{"formula": "silver subfluoride (Ag₂F)", "sg": "P-3m1", "xc": "DFT-PBE", "mean density of states in a window of roughly ±0.2 eV centred on EF [states/eV per atom]": 0.127}
{"formula": "monoclinic Ge₄Ni₃Pd", "sg": "Pm", "xc": "AM05", "mean density of states in a window of roughly ±0.2 eV centred on EF [states/eV per atom]": 0.320}
{"formula": "tetragonal Ca₂Ge₂MgPb", "sg": "P-4m2", "case": "(110)-plane biaxial strain: +1.2%", "xc": "DFT-PBE", "remark": "doubtful", "mean density of states in a window of roughly ±0.2 eV centred on EF [states/eV per atom]": 0.192}
{"formula": "tetragonal AsInPt₅", "sg": "P4/mmm", "case": "ε_biax = +3% in the (100) plane, all other strains zero", "xc": "DFT-PBE", "mean density of states in a window of roughly ±0.2 eV centred on EF [states/eV per atom]": 0.242, "strain energy [meV per atom]": 34.31, "⟨σ∥⟩ (tension positive) [GPa]": 9.958}
{"formula": "tetragonal Ba₂BiO₆V", "sg": "P4/mmm", "xc": "DFT-r2SCAN", "mean density of states in a window of roughly ±0.2 eV centred on EF [states/eV per atom]": 0.152}
{"formula": "cubic FeMnPd₆", "sg": "Fm-3m", "xc": "DFT-PBEsol", "mean density of states in a window of roughly ±0.2 eV centred on EF [states/eV per atom]": 0.851, "spin polarisation near the Fermi level [%]": -21.53, "largest on-site spin moment [μ_B]": 3.879}
{"formula": "tetragonal Cu₃O₄Zn", "sg": "P4mm", "xc": "DFT (LDA)", "mean density of states in a window of roughly ±0.2 eV centred on EF [states/eV per atom]": 0.370}
{"formula": "Rb", "sg": "Im-3m", "case": "+3% uniaxial strain along [001], other dimensions held", "xc": "r2SCAN+D3(BJ)", "mean density of states in a window of roughly ±0.2 eV centred on EF [states/eV per atom]": 0.828, "average vF [10⁵ m/s]": 8.173, "strain energy [meV per atom]": 0.511, "uniaxial stress (tension positive) [GPa]": 0.061}
{"formula": "orthorhombic GaIn", "sg": "Aem2", "case": "+2.4% strain along [001], no Poisson relaxation", "xc": "DFT (LDA)", "mean density of states in a window of roughly ±0.2 eV centred on EF [states/eV per atom]": 0.216, "strain energy [meV per atom]": 3.299, "uniaxial stress (tension positive) [GPa]": 1.888}
{"formula": "AgCuCd", "sg": "Imma", "case": "+0.75% uniaxial strain along [001]", "xc": "DFT-PBEsol", "mean density of states in a window of roughly ±0.2 eV centred on EF [states/eV per atom]": 0.346, "strain energy [meV per atom]": 0.152, "uniaxial stress (tension positive) [GPa]": 0.370}
{"formula": "rhombohedral GaInTe₂", "sg": "R-3m", "xc": "r2SCAN+rVV10", "mean density of states in a window of roughly ±0.2 eV centred on EF [states/eV per atom]": 0.411, "average vF [10⁵ m/s]": 9.027}
{"formula": "TaNbV2N4", "sg": "Pmm2", "case": "+3% biaxial strain in the (001) plane, other dimensions held", "xc": "PW91", "remark": "doubtful", "mean density of states in a window of roughly ±0.2 eV centred on EF [states/eV per atom]": 0.107}
{"formula": "L21 InMnNi₂", "case": "ε_biax = -2.4% in the (001) plane, all other strains zero", "measured": "unstrained InMnNi2 (Fm-3m): ordered moment 3.7 μB (for Mn, 15 K, XMCD)", "xc": "DFT-PBEsol", "mean density of states in a window of roughly ±0.2 eV centred on EF [states/eV per atom]": 0.674, "average vF [10⁵ m/s]": 4.533, "spin polarisation near the Fermi level [%]": -33.65, "largest on-site spin moment [μ_B]": 3.446}
{"formula": "V2PbGe", "sg": "Pmmm", "xc": "DFT-r2SCAN", "mean density of states in a window of roughly ±0.2 eV centred on EF [states/eV per atom]": 0.836, "average vF [10⁵ m/s]": 3.614}
{"formula": "orthorhombic In₃Sn₂", "sg": "Fmmm", "case": "ε_biax = +2.4% in the (001) plane, all other strains zero", "xc": "DFT-PBEsol", "mean density of states in a window of roughly ±0.2 eV centred on EF [states/eV per atom]": 0.528, "⟨σ∥⟩ (tension positive) [GPa]": 2.074}
{"formula": "orthorhombic Ag₃Sb", "sg": "Pmm2", "case": "(001)-plane biaxial strain: +0.5%", "xc": "DFT-PBEsol", "mean density of states in a window of roughly ±0.2 eV centred on EF [states/eV per atom]": 0.282, "average vF [10⁵ m/s]": 9.578, "strain energy [meV per atom]": 0.288, "⟨σ∥⟩ (tension positive) [GPa]": 0.506}
{"formula": "hexagonal HfN", "sg": "P6₃/mmc", "case": "+1.2% axial strain in the [0001] direction", "xc": "DFT-PBEsol", "mean density of states in a window of roughly ±0.2 eV centred on EF [states/eV per atom]": 0.269, "strain energy [meV per atom]": 2.564, "uniaxial stress (tension positive) [GPa]": 6.184}
{"formula": "Zr2TiMoN4", "sg": "I-4m2", "case": "-1% biaxial strain in the (001) plane", "xc": "DFT-PBEsol", "mean density of states in a window of roughly ±0.2 eV centred on EF [states/eV per atom]": 0.535, "strain energy [meV per atom]": 4.799, "⟨σ∥⟩ (tension positive) [GPa]": -7.331}
{"formula": "tetragonal LaO₂STi", "sg": "P4/mmm", "case": "pressurized to 8 GPa", "xc": "DFT (LDA)", "mean density of states in a window of roughly ±0.2 eV centred on EF [states/eV per atom]": 0.338}
{"formula": "tetragonal CuO₂Sn", "sg": "P4mm", "case": "at the lattice parameters of CdSnO₂", "xc": "vdW-DF-cx", "remark": "doubtful: it relaxed to a cell whose proportions differ from the given one's by over 8%", "mean density of states in a window of roughly ±0.2 eV centred on EF [states/eV per atom]": 0.605, "average vF [10⁵ m/s]": 2.492}
{"formula": "HfSTe", "case": "2D sheet, -1.2% in-plane biaxial strain", "xc": "LDA+SOC", "mean density of states in a window of roughly ±0.2 eV centred on EF [states/eV per atom]": 0.296}
{"formula": "trigonal Au₂La₂MgSn", "sg": "P3m1", "xc": "DFT-PBEsol", "mean density of states in a window of roughly ±0.2 eV centred on EF [states/eV per atom]": 0.746}
{"formula": "orthorhombic AlB₂N₂P", "sg": "Imm2", "case": "(001)-plane biaxial strain: -3.6%", "xc": "DFT-r2SCAN", "mean density of states in a window of roughly ±0.2 eV centred on EF [states/eV per atom]": 0.098}
{"formula": "hexagonal SbScSe₂Te₂", "sg": "P-6m2", "xc": "LDA (VWN)", "mean density of states in a window of roughly ±0.2 eV centred on EF [states/eV per atom]": 0.648}